First-principles data

Bi₂Hf₃S₃ in P-62m, #189; PET-OMAD-S (machine-learned potential); VRH shear modulus G 41.24 GPa; Young's modulus E in the Hill approximation 105.5 GPa; c11 166.4 GPa; c12 71.45 GPa; c13 46.45 GPa; c33 93.06 GPa
rock-salt sodium bromide in Fm-3m, #225, pressurized to 3 GPa; PBEsol; calculated direct band gap 4.411 eV [experiment: NaBr (Fm-3m) at ambient pressure: band gap 7.4 eV]
InO₄ScZn in R3m, #160, sheared by +1.5% between the [0001] and [11-20] axes; PBEsol; mean nearest-neighbour distance 2.024 Å; shortest O–neighbor distance in the first coordination shell 1.959 Å; longest O bond length in the first coordination shell 2.233 Å
MgNa₂Sn in P6₃/mmc, #194, (0001) in-plane biaxial strain of -1.5%; PBEsol; strain energy 3.678 meV/atom; ⟨σ∥⟩ (tension positive) -1.345 GPa
B2 GaIr; LDA; volume 13.5 Å3/atom [experiment: volume 13.55 Å³/atom (diffraction)]
ordered Hf₀.₅Ti₀.₅O₂ in I-4m2, #119, (001) in-plane biaxial strain of +1%; PBEsol; strain energy 2.138 meV/atom; ⟨σ∥⟩ (tension positive) 2.871 GPa
Mg2TiSiO6 in R3; r2SCAN (remark: doubtful: it includes the strain energy of another functional's geometry); formation energy per atom -3.11 eV/atom
strontium peroxide in I4/mmm, #139; PBE (remark: without LO-TO splitting); maximum zone-center phonon frequency (no LO-TO splitting) 889 cm-1 [experiment: highest zone-centre phonon 865 cm⁻¹ (powder, Raman)]
MgNiCr4O8 in F-43m; SCAN; total magnetic moment per atom 1.00 μ_B/atom
ordered Ga₀.₂Al₀.₈As in Cm, #8; PET-MAD-S 1.6+D3(BJ) (machine-learned potential); volume 22.6 Å3/atom
ordered CuGa₀.₅In₀.₅O₂ in P-3m1, #164; AM05; formation energy per atom -1.19 eV/atom
BrCs₃I₂ in C2/m, #12; PBEsol; calculated band-gap energy 3.84 eV
D022 Al₃Mo, under uniaxial strain of -0.8% in the [110] direction; PBE; volume 15.1 Å3/atom [experiment: unstrained Al3Mo (Cm): volume 15.11 Å³/atom (diffraction)]
CdK₂Se₄Si in I-4, #82, +1.5% axial strain along [110] at fixed cross-section; PBE; calculated band-gap energy 1.90 eV
Co₅Pd₃Si₈ in Cm, #8; r2SCAN; volume 12.7 Å3/atom
ordered Hf₀.₂₅Zr₀.₅Ti₀.₂₅O₂ in Cm, #8, pressurized to 12 GPa; PBE; average electron effective mass 0.87 m_e